We ran r²SCAN on AgPdLa (No. 62) and found that its intrinsic resistivity at 300 K is 29.0 micro-ohm cm. When Ga4NiY (No. 63) is calculated with r²SCAN, the intrinsic resistivity at 300 K is 22.0 micro-ohm cm. We ran PBEsol + spin-orbit coupling on SnRh (No. 198) and found that its intrinsic resistivity at 300 K is 50.0 micro-ohm cm. When In11Sr3 (No. 71) is calculated with r²SCAN, the intrinsic resistivity at 300 K is 37.0 micro-ohm cm. When V2C (Pbcn) is calculated with r²SCAN, the intrinsic resistivity at 300 K is 50.0 micro-ohm cm. When Ag3BiSe4 (I-42m) is calculated with r²SCAN, the intrinsic resistivity at 300 K is 140.0 micro-ohm cm. In the lab, InNi3 (P63/mmc) shows a resistivity of 201 μΩ cm (film, 90 nm, in the basal plane, 300 K). When Cu3Au-type InNi3 is calculated with GGA-PBEsol, the intrinsic resistivity at 300 K is 11.0 micro-ohm cm. Measurements on Ta2N (hexagonal, P63/mmc) find a resistivity of 263 μΩ cm. We ran r²SCAN on hexagonal tantalum heminitride (No. 162) and found that its intrinsic resistivity at 300 K is 30.0 micro-ohm cm.